Calculated properties

PET-OMat-S (machine-learned potential) predicts that Co₂In₃ in P3̄m1 has a GH of 46.98 GPa, an E_Hill of 121.3 GPa, an elastic stiffness coefficient c11 of 153.0 GPa, an elastic stiffness coefficient c12 of 74.51 GPa, an elastic stiffness coefficient c13 of 55.68 GPa and an elastic stiffness coefficient c33 of 194.3 GPa.

HSE03 predicts that FeCuNi3 in Imm2 has a density of electronic states g(E) within roughly 0.2 eV on either side of the Fermi level of 0.366 states/eV per atom, an electron spin polarization in an energy window around EF of -43.88 % and a largest on-site spin moment of 3.298 μB.

SevenNet-0 (machine-learned potential) predicts that Cs₃NaNb₄O₁₂ in Im3̄m (remark: without LO-TO splitting) has a highest-frequency Γ mode without LO–TO splitting of 759 cm^-1.

PET-OMat-S (machine-learned potential) gives GaAl₃BN₅ in Cm (remark: without LO-TO splitting) a highest-frequency Γ mode without LO–TO splitting of 889 cm^-1.

vdW-DF2 gives RuFe₃Ga₄ in P4/mmm a net spin moment of 0.31 μ_B/atom.

PBEsol predicts that Ir₅Al₆ in Immm (remark: without LO-TO splitting) has a highest-frequency Γ mode without LO–TO splitting of 397 cm^-1.

LAK predicts that Mg₂TiSiN₄ in Pmn2₁ (+0.5% (001) biaxial strain) has a calculated lowest direct bandgap of 3.615 eV.

PBEsol gives InMgSb in R3m (-1.2% biaxial strain in the (0001) plane) a calculated Eg of 0.00 eV.

r²SCAN gives Ir₄Hg₃Si in I4/mmm a ΔEf of 0.38 eV atom⁻¹.

HSE06 gives Ag₂AlFeCl₆I₂ in P1 (ferromagnetically ordered) a net spin moment of 0.42 μ_B/atom.

EAM (force field) predicts that Co3Pt2Pd5 in P4/mmm has a GH of 66.63 GPa, an E_Hill of 182.0 GPa, an elastic stiffness coefficient c11 of 336.4 GPa, an elastic stiffness coefficient c12 of 152.9 GPa, an elastic stiffness coefficient c13 of 198.9 GPa and an elastic stiffness coefficient c33 of 264.8 GPa.

vdW-DF2 gives TaPb₂ in Fddd a density of electronic states g(E) within roughly 0.4 eV on either side of the Fermi level of 0.557 states/eV per atom.

As measured, unstrained PbWO4 (I41/a) has a band gap of 4.7 eV (thermoluminescence and photocurrent). HSE06 predicts that scheelite-type PbWO₄ (uniaxially strained by +1% along [001]) has a calculated lowest direct bandgap of 4.659 eV, an energy relative to the unstrained structure of 0.220 meV per atom and a tension-positive uniaxial stress of 0.632 GPa.

MACE-MPA-0 (machine-learned potential) gives ScNiZnAl in F-43m a frequency of the lowest Γ-point optical mode (negative values denote imaginary frequencies) of 92.04 cm^-1.

HSE06 predicts that Mg3SnSe2Te2 in R3m (+1.2% biaxial strain in the (11-20) plane) has a calculated Eg of 0.78 eV.

HSE06+D3(BJ) gives La₂CCl₂ in P3̄m1 a calculated lowest direct bandgap of 1.049 eV and a directionally averaged hole effective mass (harmonic mean) of 1.963 m_e.

rVV10 gives OsSe₂Br₁₂ in C2/m a ΔEf of -0.44 eV atom⁻¹.

HSE06 gives GaAl₄P₂As₃ in R3m a calculated lowest direct bandgap of 2.518 eV.

HSE06 predicts that Ti2CrCN2 in Fmm2 (at 12 GPa) has a net spin moment of 0.00 μ_B/atom.

Experiment gives unstrained BeO (wurtzite, P63mc) a band gap of 10.6 eV. LDA predicts that BeO in P42/mnm (+3% biaxial strain in the (100) plane, other dimensions held) has a calculated Eg of 6.66 eV.

PBEsol predicts that Fe in Fm3̄m (uniaxial [111] strain of +1.5%, laterally clamped) has a density of electronic states g(E) within roughly 0.2 eV on either side of the Fermi level of 1.665 states/eV per atom, an average Fermi velocity of 3.709 10⁵ m/s, an electron spin polarization in an energy window around EF of -8.54 % and a tension-positive uniaxial stress of 9.109 GPa.

LDA gives BaFeSbO6 in P312 (spins ferromagnetic) a calculated Eg of 0.51 eV.

In the lab, unstrained SrTaNO2 (I4/mcm) shows a band gap of 2.1 eV. HSE06 gives SrTaNO₂ in Pmc2₁ (uniaxially strained by +1% along [010]) a calculated Eg of 2.31 eV.

LAK gives Hf₅RhRu₄ in P4/mmm a density of electronic states g(E) within roughly 0.2 eV on either side of the Fermi level of 0.267 states/eV per atom.

HSE06 predicts that ScTaPt4Ga2 in P-6m2 has a ΔEf of -1.01 eV atom⁻¹.

HSE06 gives IrAlF₆ in R3̄ a calculated lowest direct bandgap of 4.404 eV.

r2SCAN-L predicts that HfTi₂C₂ in P3m1 has a density of electronic states g(E) within roughly 0.2 eV on either side of the Fermi level of 0.391 states/eV per atom.

MACE-MPA-0 (machine-learned potential) predicts that LaPtGaO₆ in P312 has a bulk modulus K of 123 GPa.

PBEsol predicts that ScRh₄Al₃ in R3̄m has an elastic stiffness coefficient c33 of 329.4 GPa, an elastic stiffness coefficient c44 of 95.25 GPa, a Hill-averaged Poisson ratio of 0.286, a longitudinal sound velocity vl (polycrystalline) of 6.350 km/s, a polycrystalline shear wave velocity of 3.479 km/s and a Debye temperature ΘD from the average sound velocity of 480.9 K.

r²SCAN gives Cd₆Se₅Te in P3̄m1 a ρ of 6.940 g/cc, an average nearest-neighbor distance of 2.857 Å, an a-axis lattice constant of 4.062 Å, a cell length c of 20.04 Å and an average Cd-site bond length (6 nearest neighbors) of 2.880 Å.

GLLB-SC predicts that GeI₃ in R3̄ (at the lattice parameters of GeBr₃) has a calculated lowest direct bandgap of 2.895 eV.

Experiment gives CuFeS2 (chalcopyrite, I-42d) a band gap of 0.53 eV. MS0 predicts that CuFeS2 in P-4m2 (remark: doubtful) has a calculated Eg of 0.00 eV.